Hg3MnSe4 (P-43m, cubic) (biaxially strained by +1% in the (111) plane) was studied in N12, where its density of states within about 0.2 eV of the Fermi energy equals 0.085 states/eV per atom, its spin polarization near E_F equals 58.12 %, its largest local spin magnetic moment μ_spin equals 4.053 μB, its magneto-crystalline anisotropy energy per atom (positive values indicate an easy axis) equals 0.002 meV atom⁻¹, its K_MCA (> 0 for an easy axis) equals 0.012 MJ/m³ and its orbital magnetic moment of the most magnetic element equals 0.019 μB.

Within r2SCAN, Au2La3Si4 (C2/m, monoclinic) is found to have an average volume per atom of 22.9 Å³ per atom.

Within PBEsol, AlFe2V (P4/mmm, tetragonal) is found to have a formation enthalpy of -0.43 eV per atom.

IrV4Nb (F-43m, cubic) was studied in PBEsol, where its average volume per atom equals 13.8 Å³ per atom.

Within AM05, Sn12Cr (Im-3, cubic) is found to have a theoretical VBM–CBM gap of 0.00 eV.

Within SevenNet-0 (machine-learned potential), CoAl5 (P-62m) is found to have a bulk modulus of 115 GPa.

Mo7Ta (P4/mmm, tetragonal) (-2.4% [110] uniaxial strain, lateral dimensions fixed) was studied in PBEsol (remark: doubtful), where its density of states within about 0.2 eV of the Fermi energy equals 0.510 states/eV per atom.

Within HSE06, Zn5Hg3S6Se2 (P3m1, trigonal) (biaxially strained by +0.8% in the (0001) plane) is found to have a theoretical VBM–CBM gap of 0.78 eV.

Ni2IrRu7 (P3m1, trigonal) was studied in PET-OMat-S (machine-learned potential), where its min. optical phonon freq. at Γ (imag. as negative) equals 48.33 cm⁻¹.

HgAuHf4C2 (P-6m2, hexagonal) was studied in LAK, where its average volume per atom equals 17.3 Å³ per atom.

Al6Ga2Mn (P-62m, hexagonal) (ordered, space group P-62m, 67% unlike pairs) was studied in SCAN (remark: not the ground state; doubtful: it includes the strain energy of another functional's geometry), where its configurational energy relative to the ordered P-62m structure containing 0% unlike pairs equals 92.11 meV atom⁻¹.

Pt4CoFe5 (Cmmm, orthorhombic) (in the unit cell of Fe5CoNi4) was studied in r2SCAN, where its magnetization M equals 1.65 μB per atom.

Within EAM (force field), CuPd3Pt2 (P4/mmm, tetragonal) is found to have a shear modulus (VRH average) of 59.87 GPa, a VRH Young's modulus of 163.3 GPa, an elastic stiffness c11 of 301.6 GPa, an elastic stiffness c12 of 138.9 GPa, an elastic stiffness c13 of 174.2 GPa and an elastic stiffness c33 of 228.6 GPa.

Within PBEsol, NiPtCo2Si2 (P-4m2, tetragonal) is found to have an average volume per atom of 12.7 Å³ per atom.

NbMoSiC3 (P3m1) was studied in r2SCAN, where its density of states within about 0.4 eV of the Fermi energy equals 0.340 states/eV per atom.

Within HSE06, Bi2SnHg (Fm-3m, cubic) is found to have a formation enthalpy of 0.14 eV per atom.

Pb2Au8Sb (C2/m, monoclinic) was studied in r2SCAN, where its density of states within about 0.4 eV of the Fermi energy equals 0.330 states/eV per atom.

Nb6AlIn (Pm-3) was studied in r2SCAN, where its density of states within about 0.2 eV of the Fermi energy equals 1.311 states/eV per atom.

Within r2SCAN, TlAu4Ca5 (P4/mmm, tetragonal) is found to have a density of states within about 0.2 eV of the Fermi energy of 0.597 states/eV per atom.

Pt7Ni5 (Pmm2) (-2% biaxial strain in the (010) plane) was studied in HSE12, where its theoretical VBM–CBM gap equals 0.00 eV.

MgPb3Se2Te2 (R3m) was studied in HSE06, where its theoretical VBM–CBM gap equals 0.94 eV.

Within vdW-DF-C09, C10H22MnN4O16P4 (P-1, triclinic) (under an applied pressure of 7.5 GPa) is found to have a magnetization M of 0.09 μB per atom.

Ir4WMo3Zr4Hf4 (P-43m, cubic) (biaxially strained by +3% in the (001) plane) was studied in r2SCAN-L, where its theoretical VBM–CBM gap equals 0.00 eV.

Within r2SCAN+SOC, InAl3Zn4La4 (Pm, monoclinic) (remark: doubtful: it includes the strain energy of another functional's geometry) is found to have a formation enthalpy of -0.50 eV per atom.

CuScCaS3 (Cmcm, orthorhombic) was studied in r2SCAN, where its average volume per atom equals 19.0 Å³ per atom.

Ta8Ge (I4/mmm, tetragonal) was studied in OFR2 (remark: doubtful: it includes the strain energy of another functional's geometry), where its formation enthalpy equals -0.05 eV per atom.

Mn2Ho (Fd-3m, cubic) was studied in PBEsol, where its lattice parameter a equals 7.033 Å, its ρ equals 10.49 g/cm³ and its average nearest-neighbour interatomic distance equals 2.630 Å.

Within SevenNet-l3i5 (machine-learned potential), CeSi (Pnma) (+1.6% uniaxial strain along [010]) is found to have an average volume per atom of 23.3 Å³ per atom. In the lab, unstrained CeSi (Pnma) shows a volume of 24.42 Å³/atom (diffraction).

Ti2Fe2In (P4/mbm) was studied in PET-OMat-S (machine-learned potential), where its bulk modulus equals 124 GPa.

In2Ga5PSb6 (R3m) (at 1.5 GPa) was studied in HSE06, where its theoretical VBM–CBM gap equals 0.00 eV.

AuFe4Ta (F-43m, cubic) was studied in r2SCAN (remark: doubtful), where its longitudinal sound velocity v_l (polycrystalline) equals 4.429 km s⁻¹, its speed of sound (shear waves, polycrystal) equals 2.199 km s⁻¹ and its elastic Debye temperature θ_D equals 309.0 K.

Within r2SCAN+rVV10, Co4WTa5 (P4/mmm, tetragonal) (in the unit cell of Ta5WMo4) is found to have a magnetization M of 0.70 μB per atom.